Computed values

Y6CSe3S2 (C2/m), (010) surface, 11.6 Å film; optB86b-vdW; DOS within ~0.2 eV of E<sub>F</sub>: 0.614 states/eV per atom
Ca3Pt3Cu (Cmcm), neutral Ca vacancy (14-fold site), 42-atom cell, from the pure elements; HSE (remark: doubtful: it includes the strain energy of another functional's geometry); energy of formation: 3.06 eV
GeLa<sub>2</sub>Ni<sub>4</sub>P<sub>3</sub> (Cmm2), selenium-for-phosphorus substitution (site 3 of 3), 1/9 substitution; r²SCAN; unit-cell parameter a: 5.687 Å; cell parameter along the b axis: 5.694 Å; c-axis length: 10.06 Å; average of the 5 shortest interatomic distances from the doping site: 2.565 Å; relative change in volume per atom: 2.354 %
MnPt<sub>12</sub>In<sub>3</sub> intermetallic (P4/mmm), aluminum-for-indium substitution (site 1 of 2), 1/6 substitution; r²SCAN; DOS within ~0.4 eV of E<sub>F</sub>: 0.657 states/eV per atom; spin polarization around the Fermi energy: 8.74 %; M<sub>tot</sub> per cell: 8.944 μB; maximum site-projected spin moment: 4.141 μB
barium manganese tungsten oxide BaMnWO<sub>6</sub> (P312), neutral interstitial helium, 27-site supercell; PBEsol+DMFT; long-time d-shell moment in the paramagnet (maximum over sites): 2.946 μB; max. instantaneous d moment: 3.149 μB
Sc8C2O (C2/m), neutral H interstitial, 33-atom cell; GGA-PBEsol; DOS within ~0.4 eV of E<sub>F</sub>: 1.012 states/eV per atom
CoSn<sub>2</sub> intermetallic (I4/mcm), iron-for-cobalt substitution, 1/8 substitution; SevenNet-0 (machine-learned potential); ΔE<sub>sub</sub>: 0.22 eV
SrCuSi2 (P21/m); HSE; DOS within ~0.4 eV of E<sub>F</sub>: 0.268 states/eV per atom
MgYAl<sub>4</sub> intermetallic (P-3m1); r²SCAN+rVV10+SOC (remark: doubtful: it includes the strain energy of another functional's geometry); heat of formation: -0.30 eV per atom
strontium platinum copper silicide SrPt<sub>2</sub>CuSi<sub>2</sub> (P-3m1), germanium-for-silicon substitution, 1/8 substitution; GGA-PBEsol (remark: doubtful: it relaxed to a cell whose proportions differ from the given one's by over 8%); DOS within ~0.4 eV of E<sub>F</sub>: 0.352 states/eV per atom
beryllium oxide BeO (Pm-3n), neutral oxygen vacancy defect, 48-site supercell; HSE12; calculated largest gap near E<sub>F</sub>: 4.917 eV; calculated gap between the highest occupied and lowest unoccupied levels: 4.917 eV; vs measured: undoped BeO (wurtzite, P63mc): band gap = 10.6 eV
hafnium zirconium carbide HfZr<sub>3</sub>C<sub>2</sub> (P-3m1), phosphorus-for-carbon substitution (next to 6 Zr), 1/12 substitution; SG4 (remark: doubtful: the average over energy may be far from the value at the Fermi level itself, and can even change the other way); DOS within ~0.4 eV of E<sub>F</sub>: 0.815 states/eV per atom
TiCoAl intermetallic (P6<sub>3</sub>/mmc), (10-10) surface plane, film thickness 7.2 Å; GGA-PBEsol; WF: 3.38 eV
double perovskite La<sub>2</sub>NiO<sub>6</sub>Ru; r²SCAN+rVV10; maximum site-projected spin moment: 1.660 μB
Au<sub>3</sub>Ag<sub>5</sub> intermetallic (I-4m2); EAM (force field); frequency of the lowest Γ-point optical mode (negative values denote imaginary frequencies): 66.91 cm-1
GeSb<sub>4</sub>Zn<sub>3</sub> (I-42m), neutral zinc vacancy defect (site 2 of 2), 32-site supercell; HSE; DOS within ~0.4 eV of E<sub>F</sub>: 0.352 states/eV per atom